Calculated properties

trigonal Co7NiCu4 [P3m1]
functional: MACE-MPA-0 (machine-learned potential)
ΔH_f: 0.0 eV per atom

monoclinic TaMoS3Se [Cm], 2D sheet, 3 layers
functional: HSE06+D3(BJ)
theoretical electronic band gap: 0.0 eV

cubic MgSc2Ir(1 1 0) surface [Fm-3m], 7.0 Å film
functional: HSE06 hybrid DFT
theoretical electronic band gap: 0.0 eV

monoclinic InAlPAs(0 1 0) surface [Cm], 4.1 Å film
functional: HSE06 hybrid DFT
EA: 3.4 eV

orthorhombic BaLaNO [Pca2_1]
functional: vdW-DF-cx
remark: doubtful: it includes the strain energy of another functional's geometry
ΔH_f: -2.2 eV per atom

tetragonal Ru3RhAl4(1 1 0) surface [P4/mmm], 4.2 Å film
functional: DFT (PBEsol)
N(E) within ~0.2 eV of E_F: 1.354 states/eV per atom

Zr2NbAg [P4/mmm], (110) surface, 9.6 Å film
functional: r2SCAN+D3(BJ)
specific surface energy: 2.1 J m-2

orthorhombic Sc3InN4(0 1 0) surface [Pmmn], 11.3 Å film
functional: DFT-LDA
remark: doubtful: it includes the strain energy of another functional's geometry
specific surface energy: 1.4 J m-2

La6RhSb2 [P31m], neutral Rh interstitial, 27-atom cell
functional: HISS
N(E) within ~0.4 eV of E_F: 0.817 states/eV per atom

UIr2 [Fd-3m], Zr substituting for U, 1 in 8
functional: DFT (PBEsol)
lattice parameter a: 7.422 Å
average distance from the impurity site to the 16 nearest atoms: 3.106 Å
atomic volume change ΔΩ/Ω_0: -0.335 %

orthorhombic K3YB2O6 [Pnnm], Al at the B position, 12.5% Al
functional: HSE06 hybrid DFT
lattice parameter a: 6.898 Å
b: 9.422 Å
length of lattice vector c: 5.582 Å
average distance from the impurity site to the 3 nearest atoms: 1.670 Å
atomic volume change ΔΩ/Ω_0: 2.396 %

cubic KAg3ZrSe4 [P-43m]
functional: DFT (PBEsol)
second-order elastic constant C44: 0.49 GPa
polycrystalline Poisson's ratio ν (Hill average): 0.453

monoclinic In5GaSe3S3 [Cm], 2D sheet, 1 layer
functional: r2SCAN+D3(BJ)
VBM depth below vacuum: 6.3 eV

tetragonal CdGa2O4 [P-42m], Ge at the Ga position, 1 in 8
functional: HSE06 hybrid DFT
theoretical largest spacing between adjacent energy levels near the Fermi level: 2.829 eV
theoretical ε(lowest unoccupied) − ε(highest occupied): 0.000 eV
experiment: undoped CdGa2O4 (Fd-3m): band gap 3.5 eV (powder, diffuse reflectance)

orthorhombic Pb3SnTe4 [Cmmm]
functional: r2SCAN meta-GGA
lattice parameter a: 9.191 Å
b: 12.99 Å
length of lattice vector c: 4.590 Å

cubic Ca2Ta2O7 [Fd-3m], H at the O position (next to 4 Ca), 1 in 28
functional: r2SCAN meta-GGA
lattice parameter a: 10.46 Å
average distance from the impurity site to the 4 nearest atoms: 2.367 Å
atomic volume change ΔΩ/Ω_0: 0.128 %